Compound  Symmetry  Case  experiment  Theory  Remark  Calculated energy gap [eV]
Zn6CdSe7  R3m, no. 160  -  -  TASK  -  2.38
PdMnO4  P2_1/c, no. 14  -  -  hybrid DFT (HSE06)  -  1.48
MoNb2O8  Cmm2, no. 35  uniaxial [010] strain of -3.6%, laterally clamped  -  MGGAC  -  1.93
TeO3  R-3c  -2.4% uniaxial strain along [0001]  unstrained TeO3 (VF3-type rhombohedral (phase I, beta-TeO3), R-3c): band gap 3.25 eV (powder)  TPSSh  -  2.63
SnH3BCl5NSi  P21/m  -  -  r2SCAN+rVV10  -  5.31
Zn4SSePo2  I-42m  +2% uniaxial strain along [110]  -  hybrid DFT (HSE06)  -  0.90
CuNa5N2  I4/mmm, no. 139  -  -  DFT (r2SCAN)  -  0.00
ordered In0.375Ga0.5Al0.125As  Pm, no. 6  (010)-plane biaxial strain: -1%  -  DFT (r2SCAN)  -  0.42
La2Mo4O15  P21/c  +0.5% biaxial strain in the (001) plane  -  hybrid DFT (HSE06)  -  4.73
HfBaAs2O8  C2/m, no. 12  -  -  DFT (r2SCAN)  -  4.78
ordered Sn0.2Ge0.8Se0.4Te0.6  R3m, no. 160  -  -  DFT (r2SCAN)  -  0.00
ordered GaP0.5As0.5  P3m1, no. 156  -  GaP0.5As0.5 (alloy, F-43m): band gap 2.05 eV  DFT (LDA)  -  0.68
C6H10N4O  P-1, no. 2  under an applied pressure of 1 GPa  -  r2SCAN+D3(BJ)  -  4.20
MoSiGe  P3_212, no. 153  -  -  TASK  doubtful: the gap is so narrow that the bands may be crossed or inverted  0.13
CuAu-I In0.5Al0.5As  -  under an applied pressure of 2 GPa  -  PBE0@PBE  -  2.22
AmOBr  -  sheet, +1.5% biaxial strain in its plane  -  hybrid DFT (HSE06)  doubtful  2.26
Al2P4N3As3  Amm2, no. 38  -  -  HSE12s+SOC  -  0.00
Al5YB2N8  P3m1, no. 156  -  -  WC  -  1.85
CrLiCs2Br6  P-3m1, no. 164  UUD spin structure  -  hybrid DFT (HSE06)  -  3.15
tetragonal CHN  I4mm  at 2 GPa  -  r2SCAN+D3(BJ)  -  6.64
Cu2Sr2O5  Pbam, no. 55  uniaxially strained by -3% along [001]  -  hybrid DFT (HSE06)  doubtful  0.84
L10 RhV  -  under an applied pressure of 3 GPa  -  WC  -  0.00
Pb3HgS4  P1  -  -  Hartree-Fock  -  5.98
AlGa4NP4  R3m  on the lattice of AlGa4NAs4  -  hybrid DFT (HSE06)  -  0.60
ordered InTa0.5Nb0.5O4  P2, no. 3  +2.4% equibiaxial strain in (010), other strain components zero  -  HSE06@PBE  -  4.96
In2Al3As3Sb2  Imm2  +1.5% biaxial strain in the (001) plane, other dimensions held  -  PBE0  -  1.56
ordered PuAs0.75P0.25  Pm-3m, no. 221  -  -  hybrid DFT (HSE06)  -  0.00
C3H9In  P4_2/n, no. 86  under an applied pressure of 1.5 GPa  -  DD-r2SCANH+SOC  -  6.15
PS2  C2, no. 5  in the unit cell of AsS2  -  LAK  -  2.24
PtCoMnHf  Pmmm, no. 47  (001)-plane biaxial strain: -0.5%  -  DFT (r2SCAN)  -  0.00
Cd6S2Se3Te  Pm  -  -  DFT-PBEsol  -  0.31
Al3Fe2RhHf3  P-62m, no. 189  -  -  LDA+SOC  -  0.00